Simulation summary

When tetragonal Pd$_{2}$Ge (space group I4/mmm, #139) is calculated with GGA-PBEsol, the formation energy is -0.47 eV/atom.
We ran MACE-MPA-0 (machine-learned potential) on tetragonal Hg$_{4}$ZnSe$_{2}$Te$_{3}$ (space group I$\bar{4}$m2, #119) and found that its volume is 33.2 Å³/atom.
We ran GGA-PBEsol on Hf2WSb (space group P4/mmm) and found that its resistivity at 300 K is 30.7 μΩ cm.
We ran vdW-DF-cx on trigonal B$_{3}$PAsSb (space group P3m1, #156) and found that its calculated band gap is 0.50 eV.
When monoclinic ordered Ga$_{0.25}$Al$_{0.75}$N (space group Cm, #8) (biaxially strained by -0.5% in the (001) plane) is calculated with HSE, the calculated smallest direct gap is 4.964 eV. Measurements on Ga0.25Al0.75N (alloy, wurtzite, P63mc) find a band gap of 5.25 eV (film, 300 K, deep-UV photoluminescence).
We ran BEEF-vdW on Sr2CaPbTe4 (space group P2/m) and found that its shear modulus (Hill average) is 20.34 GPa, its Young's modulus (Hill average) is 50.61 GPa, its Poisson's ratio (Hill average) is 0.244, its longitudinal speed of sound in a polycrystal is 3.394 km/s and its transverse speed of sound in a polycrystal is 1.974 km/s.
We ran SevenNet-0 (machine-learned potential) on rhombohedral InRbC$_{2}$O$_{6}$ (space group R$\bar{3}$, #148) and found that its shear modulus (Hill average) is 17.45 GPa, its Young's modulus (Hill average) is 45.29 GPa, its elastic constant C11 is 87.28 GPa, its elastic constant C12 is 26.97 GPa, its elastic constant C13 is 25.22 GPa and its elastic constant C33 is 37.20 GPa.
When trigonal Pd$_{3}$Si$_{2}$ (space group P$\bar{3}$m1, #164) is calculated with r²SCAN, the volume is 15.0 Å³/atom.
We ran HSE on GeP2 (space group Pa-3) and found that its density of states within about 0.4 eV of the Fermi level is 0.175 states/eV per atom.
When trigonal Zn$_{3}$CdMg$_{2}$O$_{6}$ (space group P3m1, #156) (biaxially strained by +0.8% in the (10$\bar{1}$0) plane) is calculated with MACE-MPA-0 (machine-learned potential), the volume is 10.6 Å³/atom.
We ran HSE on tetragonal MgCs$_{2}$H$_{4}$ (space group I4/mmm, #139) and found that its calculated band gap is 4.00 eV.
We ran DFT-LDA on orthorhombic AlIn$_{2}$PdPt$_{2}$Ti$_{3}$ (space group Amm2, #38) (remark: doubtful: the average over energy may be far from the value at the Fermi level itself, and can even change the other way) and found that its density of states within about 0.2 eV of the Fermi level is 0.702 states/eV per atom.
We ran r²SCAN on monoclinic ordered InP$_{0.5}$Sb$_{0.5}$ (space group Cm, #8) and found that its formation energy is -0.27 eV/atom.
We ran MS2 on rhombohedral Sc$_{2}$MgSe (space group R$\bar{3}$m, #166) and found that its volume is 23.0 Å³/atom.
When tetragonal Co$_{6}$NbHfSc$_{4}$ (space group I4/mmm, #139) is calculated with vdW-DF2, the magnetic moment is 0.27 μB/atom.
We ran r²SCAN on Ti6GaO (space group R-3) and found that its volume is 15.0 Å³/atom.
We ran PBEsol+D3(BJ) on monoclinic AsNO (space group Cc, #9) (at the lattice parameters of PNO) and found that its calculated band gap is 1.97 eV.
When tetragonal PtRuSc$_{2}$ (space group P4/mmm, #123) (biaxially strained by +1% in the (100) plane) is calculated with GGA-PBEsol, the energy relative to the unstrained cell is 3.127 meV/atom and the mean in-plane stress, positive in tension is 3.005 GPa.
We ran SCAN on orthorhombic ZnIrSr$_{2}$ (space group Amm2, #38) and found that its density of states within about 0.2 eV of the Fermi level is 0.445 states/eV per atom and its mean Fermi velocity is 4.561 10⁵ m/s.
When monoclinic YClI$_{2}$ (space group C2/m, #12) is calculated with DFT-LDA, the calculated band gap is 2.52 eV.
When orthorhombic AlGaMgO$_{4}$ (space group Imma, #74) is calculated with r²SCAN (remark: without LO-TO splitting), the highest zone-center phonon is 733 cm-1.
When L12 Pt$_{3}$Mn (+2% biaxial strain parallel to (111), zero out-of-plane strain) is calculated with LDA (VWN), the magnetic moment is 1.06 μB/atom. Experiment gives unstrained Pt3Mn (Cu3Au type, Pm-3m) a saturation moment per atom of 1.03 μB (77 K).
We ran r2SCAN+SOC on trigonal Ag$_{2}$Rh$_{3}$Sb (space group P$\bar{3}$m1, #164) (biaxially strained by -2.4% in the (0001) plane) and found that its density of states within about 0.2 eV of the Fermi level is 0.746 states/eV per atom, its energy relative to the unstrained cell is 19.85 meV/atom and its mean in-plane stress, positive in tension is -8.606 GPa.
When rhombohedral Ge$_{3}$Bi$_{2}$S$_{6}$ (space group R3m, #160) is calculated with HSE, the density of states within about 0.4 eV of the Fermi level is 0.146 states/eV per atom.